First-principles data

When a (001) film of TiSi (about 10 Å thick, with Al for the outermost Si) is calculated with PBE (remark: doubtful), the work function Φ is 4.23 eV.
When a (110) film of Fe (about 10 Å thick) is calculated with PBEsol, the work function Φ is 4.89 eV.
We ran PBE on the (112̄0) facet of TiWN (space group P3m1, #156) (4.5 Å film) and found that its work function Φ is 3.37 eV.
When the (0001) surface of hcp Ni (space group P63/mmc) (4.0 Å film) is calculated with PBEsol, the work function Φ is 5.19 eV. In experiments on Ni (phase not stated), the work function is 5.22 eV (one particular crystal face).
When a two-dimensional crystal of 3R-TaS₂ (1 layer) is calculated with PBE, the work function Φ is 5.97 eV. Experimentally, TaS2 (P63/mmc) has a work function of 5.6 eV.
When an indium-on-platinum substitution in a sheet of PtSe₂ (8.33% In) is calculated with PBEsol, the work function Φ is 5.65 eV.
We ran PBEsol on the (100) facet of BaAg₂As₂ (space group I4/mmm, #139) (6.7 Å film) and found that its work function Φ is 3.61 eV.
When a sheet of SnGeSb4Se8 (space group Cm) (2 layers) is calculated with LDA (remark: doubtful), the work function Φ is 5.70 eV.
When the (010) facet of ordered WGe₀.₅Si₁.₅ (space group Amm2, #38) (9.1 Å film) is calculated with PBE, the work function Φ is 4.52 eV.
When the (001) facet of fcc Pd (15.5 Å film) is calculated with PBEsol, the work function Φ is 5.22 eV. When Pd (fcc (A1), Fm-3m) is measured, the work function is 4.99 eV.
When the (10-10) surface of In (space group P63/mmc) (8.6 Å film) is calculated with PBE+rVV10L, the work function Φ is 3.90 eV. In experiments on In (I4/mmm), the work function is 4 eV.
We ran HSE06 on the (110) surface of NbN (space group I41md) (4.1 Å film) (remark: doubtful) and found that its work function Φ is 2.64 eV. In experiments on NbN (phase not stated), the work function is 3.92 eV.
We ran PBEsol on the (112̄0) facet of TaWN₂ (space group P3m1, #156) (7.6 Å film) and found that its work function Φ is 3.75 eV.
When the (101) facet of Ni₂B (space group I4/mcm, #140) (4.8 Å film) is calculated with PBEsol, the work function Φ is 5.07 eV.
When the (100) facet of Cu₂ZnPbS₄ (space group I4̄, #82) (11.1 Å film) is calculated with revPBE+D3(BJ), the work function Φ is 4.89 eV.
We ran PBE on the (11-20) surface of MoP (space group P-6m2) (11.3 Å film) and found that its work function Φ is 4.58 eV.
When the (101̄0) facet of WCu₅ (space group P6₃22, #182) (7.7 Å film) is calculated with PBE, the work function Φ is 4.13 eV.
We ran PBE on the (10-10) surface of HfTi2N3 (space group P-3m1) (8.0 Å film) and found that its work function Φ is 4.09 eV.
We ran r²SCAN on the (100) facet of Ag₂CuSb (space group Pmn2₁, #31) (9.2 Å film) and found that its work function Φ is 4.35 eV.
We ran PBE on the (110) surface of TiCoNiAl (space group P4mm) (8.3 Å film) and found that its work function Φ is 4.02 eV.
We ran r²SCAN on the (100) surface of Zr3Si2 (space group P4/mbm) (3.6 Å film) and found that its work function Φ is 3.63 eV.
We ran PBEsol on the (110) facet of NiAg₂Al₅ (space group Pmm2, #25) (7.0 Å film) and found that its work function Φ is 4.35 eV.
When the (101̄0) facet of CoNi₂Al₃ (space group P3̄m1, #164) (7.0 Å film) is calculated with PBEsol, the work function Φ is 4.49 eV.
When a two-dimensional crystal of CuSe (space group P4/nmm, #129) (1 layer) is calculated with revPBE+D3(BJ), the work function Φ is 5.43 eV.